| crystal | space group | case | theory | remark | result | measured |
|---|---|---|---|---|---|---|
| rhombohedral Nb2TaZrN4 | No. 166 | - | rVV10 | doubtful: it includes the strain energy of another functional's geometry | formation energy from the elements -1.15 eV per atom | - |
| tetragonal ordered Sc0.5Al0.5N | No. 123 | - | PET-OMat-S (machine-learned potential) | - | incompressibility 209 GPa | - |
| monoclinic Pb7S5Te2 | No. 12 | +1.5% strain applied along the [010] axis | GGA-PBEsol | - | longest center-to-vertex distance in the S coordination polyhedron 3.069 Å; strain averaged over the two transverse directions -0.491 % | - |
| cubic AlLaO3 | - | - | WC | - | computed lowest direct bandgap 3.521 eV | AlLaO3 (perovskite, R-3c): band gap 5.6 eV |
| RuCo3Si8 | R-3m | - | GGA-PBEsol | - | mean density of states in a window of roughly ±0.4 eV centred on EF 0.365 states/eV per atom | - |
| L12 AgPt3 | No. 221 | - | r²SCAN | doubtful | mean carrier speed at the Fermi energy 4.238 10⁵ m/s | - |
| orthorhombic PtWSi | No. 62 | - | GGA-PBEsol | - | incompressibility 267 GPa | - |
| monoclinic CrPdO2 | No. 12 | - | PET-OMat-S (machine-learned potential) | doubtful: it relaxed to a cell whose proportions differ from the given one's by over 8% | average volume per atom 11.9 Å³ per atom | - |
| trigonal Zn2CdMgS4 | No. 156 | biaxial ε∥ = -1%, (0001) plane | HSE | - | computed lowest direct bandgap 2.645 eV | - |
| monoclinic ordered Ga0.75Al0.25As | No. 8 | biaxial ε∥ = +1%, (001) plane | GFN1-xTB (tight binding) | without LO-TO splitting | highest-frequency Γ mode without LO–TO splitting 314 cm^-1 | - |
| Pd2Au3Ag | C2/m | +1% biaxial strain in the (001) plane | GGA-PBEsol | - | computed electronic band gap 0.00 eV | - |
| zinc-blende ZnSe | F-43m | +0.5% biaxial strain in the (001) plane | GGA-PBE | without LO-TO splitting | highest-frequency Γ mode without LO–TO splitting 194 cm^-1 | unstrained ZnSe (zinc blende, F-43m): highest zone-centre phonon 205 cm⁻¹ (powder, 300 K, Raman scattering) |
| Ge3SSeTe | P3m1 | - | SevenNet-l3i5 (machine-learned potential) | doubtful: it relaxed to a cell whose proportions differ from the given one's by over 8% | incompressibility 23 GPa | - |
| Hf3SnS8 | P-3m1 | +2% biaxial strain in the (0001) plane | PBE+D3(BJ) | - | me* 0.59 m0 | - |
| Cu5Zn | P-3m1 | -2.4% biaxial strain in the (11-20) plane | GGA-PBEsol | - | mean density of states in a window of roughly ±0.2 eV centred on EF 0.293 states/eV per atom; E_strained − E_unstrained 10.12 meV atom⁻¹; direction-averaged in-plane stress σip (positive for tension) -5.792 GPa | - |
| CoCu | P-6m2 | - | GGA-PBEsol | - | magnetic moment 0.83 μB per atom | - |
| ordered InTe0.5Se0.5 | - | 2D slab | HSE06@PBE | - | computed lowest direct bandgap 1.776 eV | - |
| Pb2TeO5 | C2/m | - | GGA-PBEsol | - | average volume per atom 17.2 Å³ per atom | Pb2TeO5 (Cc): volume 14.62 Å³/atom (diffraction) |
| orthorhombic NiPdCo2 | No. 65 | - | MACE-MPA-0 (machine-learned potential) | without LO-TO splitting | highest-frequency Γ mode without LO–TO splitting 259 cm^-1 | - |
| tetragonal MgH2 | - | - | GGA-PBE | - | average volume per atom 10.3 Å³ per atom | volume 10.27 Å³/atom (diffraction) |
| tetragonal ZrO2 | No. 137 | under 7.5 GPa pressure | PET-OMat-S+D3(BJ) (machine-learned potential) | - | softest optical mode frequency at q = 0 (negative if unstable) 148.4 cm^-1 | - |
| tetragonal PbSiGe2 | No. 115 | -1% strain applied along the [110] axis | GGA-PBEsol | - | computed electronic band gap 0.00 eV | - |
| Sr2HfTiO6 | Amm2 | +1.5% biaxial strain in the (001) plane, other dimensions held | vdW-DF-cx | doubtful | orientationally averaged effective hole mass (harmonic average) 1.394 m0 | - |
| monoclinic PtNiPd2Ge4 | No. 6 | - | optB88-vdW | - | average volume per atom 16.2 Å³ per atom | - |